Computed values

When cubic double perovskite Ba2ScTaO6 is calculated with GW (G0W0@r2SCAN), the calculated minimum vertical gap between the valence and conduction bands is 5.21 eV, the QP weight at the VBM is 0.76, the renormalisation factor Z at the conduction-band minimum is 0.81, the calculated band gap including spin-orbit coupling is 5.14 eV and the calculated minimum vertical band gap in the presence of SOC is 5.14 eV. In the lab, it shows a band gap of 4.66 eV (powder, diffuse reflectance). When C9H8F7NSi (space group P-1, #2) is calculated with HSE06, the calculated minimum vertical gap between the valence and conduction bands is 3.97 eV and the calculated band gap including spin-orbit coupling is 3.88 eV. When Ca2Cd3O5 (space group C2/m) is calculated with HSE06, the calculated minimum vertical gap between the valence and conduction bands is 2.75 eV and the calculated band gap including spin-orbit coupling is 2.31 eV. When PbYInCl6 (space group P-31c, #163) is calculated with HSE06, the calculated minimum vertical gap between the valence and conduction bands is 4.32 eV, the calculated band gap including spin-orbit coupling is 3.58 eV and the calculated minimum vertical band gap in the presence of SOC is 3.64 eV. When Ba2BiUS6 (space group C2/m, #12) is calculated with HSE06, the calculated minimum vertical gap between the valence and conduction bands is 2.20 eV. We ran HSE06 on Tl3PaSb3S8 (space group R-3m) and found that its calculated minimum vertical gap between the valence and conduction bands is 0.85 eV. We ran HSE06 on C7H8O (space group P21, #4) and found that its calculated minimum vertical gap between the valence and conduction bands is 5.33 eV and its calculated band gap including spin-orbit coupling is 4.88 eV. We ran HSE06 on Sr2CaRhO6 (space group Fm-3m, #225) and found that its calculated minimum vertical gap between the valence and conduction bands is 0.91 eV. We ran HSE06 on strontium metaborate (space group Pbcn, #60) and found that its calculated minimum vertical gap between the valence and conduction bands is 6.94 eV and its calculated band gap including spin-orbit coupling is 6.83 eV. We ran HSE06 on Sr2IrNbO6 (space group C2/m, #12) and found that its calculated minimum vertical gap between the valence and conduction bands is 2.76 eV, its calculated band gap including spin-orbit coupling is 2.55 eV and its calculated minimum vertical band gap in the presence of SOC is 2.62 eV. We ran HSE06 on Ca2Sb (space group I4/mmm, #139) and found that its calculated minimum vertical gap between the valence and conduction bands is 0.62 eV, its calculated band gap including spin-orbit coupling is 0.43 eV and its calculated minimum vertical band gap in the presence of SOC is 0.62 eV. When Cs2MnZrS4 (space group Fddd, #70) is calculated with HSE06, the calculated minimum vertical gap between the valence and conduction bands is 3.25 eV. We ran HSE06 on Ag3Ga2AlSe6 (space group I-4) and found that its calculated minimum vertical gap between the valence and conduction bands is 1.69 eV and its calculated band gap including spin-orbit coupling is 1.65 eV. When RbCeIn2I6 (space group R3, #146) is calculated with HSE06, the calculated minimum vertical gap between the valence and conduction bands is 3.03 eV. We ran HSE06 on MnPtO4 (space group Cmmm, #65) and found that its calculated minimum vertical gap between the valence and conduction bands is 0.96 eV. We ran HSE06 on Bi2NiRuO6 (space group P21/c) and found that its calculated minimum vertical gap between the valence and conduction bands is 2.03 eV. When KMgAuTe2 (space group Cmme, #67) is calculated with HSE06, the calculated minimum vertical gap between the valence and conduction bands is 2.68 eV, the calculated band gap including spin-orbit coupling is 2.43 eV and the calculated minimum vertical band gap in the presence of SOC is 2.55 eV. We ran HSE06 on Cs2Sn2Ge2O7 (space group P-3m1) and found that its calculated minimum vertical gap between the valence and conduction bands is 4.12 eV, its calculated band gap including spin-orbit coupling is 3.68 eV and its calculated minimum vertical band gap in the presence of SOC is 4.11 eV. We ran HSE06 on Li3SbS3 (space group Pna21) and found that its calculated minimum vertical gap between the valence and conduction bands is 3.25 eV, its calculated band gap including spin-orbit coupling is 3.11 eV and its calculated minimum vertical band gap in the presence of SOC is 3.22 eV. We ran r2SCAN+U on Mn3Fe2Nb(PO4)6 (space group P1, #1) and found that its calculated minimum vertical gap between the valence and conduction bands is 0.79 eV. We ran HSE06 on LiV2O5 (space group Pmn21, #31) and found that its calculated minimum vertical gap between the valence and conduction bands is 2.70 eV. When LaCu3Se3 (space group R-3) is calculated with HSE06, the calculated minimum vertical gap between the valence and conduction bands is 2.06 eV and the calculated band gap including spin-orbit coupling is 1.76 eV. When MgV2O4 (space group P1, #1) is calculated with HSE06, the calculated minimum vertical gap between the valence and conduction bands is 2.56 eV. When LiNdBe2H8 (space group P-3, #147) is calculated with HSE06 (remark: 4f levels left out), the calculated minimum vertical gap between the valence and conduction bands is 4.06 eV. We ran HSE06 on Bi6HfO8(PO4)2 (space group C2, #5) and found that its calculated minimum vertical gap between the valence and conduction bands is 4.11 eV, its calculated band gap including spin-orbit coupling is 3.78 eV and its calculated minimum vertical band gap in the presence of SOC is 3.81 eV. When TlCdSeCl (space group P3m1, #156) is calculated with r2SCAN+rVV10, the calculated minimum vertical gap between the valence and conduction bands is 1.99 eV and the calculated band gap including spin-orbit coupling is 1.78 eV. We ran HSE06 on Rb2Cu2GeCl6 (space group C2/m) and found that its calculated minimum vertical gap between the valence and conduction bands is 3.07 eV and its calculated band gap including spin-orbit coupling is 2.84 eV. We ran r2SCAN on calcium zinc oxysulfide (space group Pca21, #29) and found that its calculated minimum vertical gap between the valence and conduction bands is 2.85 eV. In the lab, CaZnOS (P63mc) shows a band gap of 4.27 eV (powder, diffuse reflectance). We ran HSE06 on C13H9NO4 (space group P-1) and found that its calculated minimum vertical gap between the valence and conduction bands is 1.62 eV and its calculated band gap including spin-orbit coupling is 1.59 eV. When K4Cu2SbAs (space group Amm2, #38) is calculated with HSE06, the calculated minimum vertical gap between the valence and conduction bands is 1.90 eV, the calculated band gap including spin-orbit coupling is 1.72 eV and the calculated minimum vertical band gap in the presence of SOC is 1.88 eV. When Cs3PbMn2Br9 (space group P-3m1, #164) is calculated with HSE06, the calculated minimum vertical gap between the valence and conduction bands is 4.01 eV and the calculated band gap including spin-orbit coupling is 3.11 eV. We ran HSE06 on CH4CsN3 (space group Pnma) and found that its calculated minimum vertical gap between the valence and conduction bands is 5.58 eV and its calculated band gap including spin-orbit coupling is 5.53 eV.